Simulation summary

compound	space group	case	theory	remark	calculated band gap [eV]	lab value
ZnP2	Pna21, No. 33	-	r2SCAN	-	1.67	ZnP2 (P41212): band gap = 2.18 eV (single crystal, 293 K)
vacancy-ordered double perovskite HfCs2Br6(1 1 1) surface	Fm-3m, No. 225	12.4 Å film	rMS-RPBEl	-	3.72	-
CuNiYLa	Amm2, No. 38	-	r2SCAN	-	0.00	-
Ru2W	I41/amd, No. 141	-	WC	-	0.00	-
CrNi2	I4/mmm	(001) surface, 5.3 Å film	r2SCAN	-	0.00	-
SnZnAsSb(0 1 0) surface	Cc, No. 9	4.3 Å film	HISS+SOC	-	1.32	-
ScZnIn	P-62m	(10-10) surface, 19.7 Å film	PBEsol	-	0.00	-
GaYN2	P3m1, No. 156	-	HSE06	-	2.10	-
CdZn3Te4	Cm	-	HSE06	-	1.87	-
Au7Ag2	P-31m	(10-10) surface, 8.6 Å film	LDA	-	0.00	-
Ag2ThBa2Se5	C2/m, No. 12	-	HSE03	-	1.64	-
CoCeC2(0 1 0) surface	Cc, No. 9	5.2 Å film	HSE06	-	0.66	-
Al3InP2Sb2	P3m1, No. 156	-	HISS+SOC	-	1.03	-
Sn4SbAs3S2Te8	Cm, No. 8	-	GW (G0W0@PBE)	-	0.21	-
TiSn4Se10	C2/m	sheet, 1 layer	r2SCAN	-	0.36	-
Hf3Se4	C2/m	(110) surface, 13.7 Å film	HISS	-	0.00	-
CoNi3	P63/mmc, No. 194	-	PBEsol	-	0.00	-
ZnRhMg(0 0 1) surface	I4/mmm, No. 139	20.4 Å film	HSE06	-	0.00	-
SnRbCl2I(1 1 0) surface	P-1, No. 2	18.4 Å film	HSE06	-	3.44	-
Bi2GaHf6(10-10) surface	P-62m, No. 189	13.1 Å film	HSE12s	-	0.00	-
Ti3Ge(0 1 0) surface	Cmcm, No. 63	9.1 Å film	LDA	-	0.00	-
Mo6W3Nb2(1 0 0) surface	C2/m, No. 12	14.2 Å film	rMS-RPBEl	-	0.00	-
MgSrBaAs2	Cmc21, No. 36	-	GW (G0W0@r2SCAN)	-	1.68	-
GaSb	P42/mnm	(001) surface, 6.5 Å film	r2SCAN	doubtful: the gap is so narrow that the bands may be crossed or inverted	0.06	bulk GaSb (zincblende, F-43m): band gap = 0.7 eV (300 K)